Calculated properties

MoSiC$_2$ (P3m1, trigonal), +0.8% equibiaxial strain in (10-10) / PET-OMat-S (machine-learned potential) / average volume per atom 12 Å³ per atom
Cu$_4$Ni (R-3m, rhombohedral) / EAM (force field) / average volume per atom 12 Å³ per atom
LaZrNO2 (Pmma) / DFT (PBEsol) / average volume per atom 14 Å³ per atom
AlSc$_3$O$_6$ (Cm, monoclinic), uniaxial ε_[010] = +1.6%, ε$_⊥$ = 0 / PET-OMAD-S (machine-learned potential) / strain-induced change in total energy 2.833 meV atom⁻¹ / uniaxial normal stress (compression negative) 5.000 GPa
TlCr$_2$ (I4/mmm, tetragonal), +1% axial strain in the [001] direction / DFT-LDA / electronic density of states near the Fermi level (within about 0.2 eV) 0.916 states/eV per atom / ⟨v$_F$⟩ 3.077 10⁵ m/s
ZrRu3C (Pm-3m), at 4 GPa / PET-OMat-S (machine-learned potential) / average volume per atom 13 Å³ per atom
CaAg$_2$NI (P4/mmm, tetragonal) / LAK / E$_{form}$ -0.3 eV atom⁻¹
ordered TiNiGe$_{0.5}$Si$_{1.5}$ (Pm, monoclinic), +2% equibiaxial strain in (001) / DFT (PBE) / longest center-to-vertex distance in the Ti coordination polyhedron 3.118 Å / relative change in the (001) interplanar spacing -1.748 %
Ir$_2$RuWO$_8$ (Cmmm, orthorhombic), -1% equibiaxial strain in (010) / DFT (PBE) (remark: doubtful) / strain-induced change in total energy 4.811 meV atom⁻¹
NbWSSe3 (P3m1) / GFN1-xTB (tight binding) (remark: doubtful: it relaxed to a cell whose proportions differ from the given one's by over 8%) / average volume per atom 18 Å³ per atom
tungsten (Im-3m, cubic) / GFN1-xTB (tight binding) / average volume per atom 17 Å³ per atom [measured: volume = 15.85 Å³/atom (298 K, diffraction)]
ordered CdSe$_{0.5}$Te$_{0.5}$ (P-4m2, tetragonal) / Stillinger-Weber (force field) / average volume per atom 31 Å³ per atom
ordered Si$_{0.5}$Ge$_{0.25}$Sn$_{0.25}$ (Cm, monoclinic), +0.5% axial strain in the [100] direction / DFT-LDA / electronic density of states near the Fermi level (within about 0.4 eV) 0.118 states/eV per atom
TaPb$_2$ScO$_6$ (Amm2, orthorhombic) / SevenNet-l3i5 (machine-learned potential) / G$_{VRH}$ 41.36 GPa / modulus of elasticity (Hill average) 109.1 GPa
In$_3$Co (P4$_2$/mnm, tetragonal) / DFT (PBEsol) / average volume per atom 20 Å³ per atom [measured: volume = 20.68 Å³/atom (diffraction)]
RuNiAgAl (F-43m) / SevenNet-0 (machine-learned potential) / bulk modulus 138 GPa
CrFeNi2 (P4mm) / r2SCAN meta-GGA (remark: doubtful) / average volume per atom 11 Å³ per atom
TiWN (P31m), -2.4% biaxial strain in the (0001) plane / DFT (PBE) / average volume per atom 12 Å³ per atom
rock-salt NaF (Fm-3m), +3% shear strain between [001] and [110] / revPBE / computed smallest valence-to-conduction band gap at the same k-point 6.275 eV [measured: unstrained NaF (Fm-3m): band gap = 11.5 eV]
TiHfPbCaO$_6$ (I-4, tetragonal), -1% equibiaxial strain in (110) / PET-MAD-S 1.6+D3(BJ) (machine-learned potential) / average volume per atom 12 Å³ per atom
Sn$_2$VTaS$_6$TeSe (P3m1, trigonal), +1.6% equibiaxial strain in (0001) / HSEsol / maximum local spin moment 1.649 μ_B
Zr3Ti3In2C2 (P-4m2) / DFT (PBEsol) / electronic density of states near the Fermi level (within about 0.2 eV) 0.663 states/eV per atom
ordered Ba$_{0.5}$Ca$_{0.5}$TiO$_3$ (Amm2, orthorhombic) / r2SCAN meta-GGA / computed energy gap 2.5 eV
Zr$_2$HfSiO$_8$ (P-4m2, tetragonal) / MACE-MPA-0 (machine-learned potential) / E$_{form}$ -3.1 eV atom⁻¹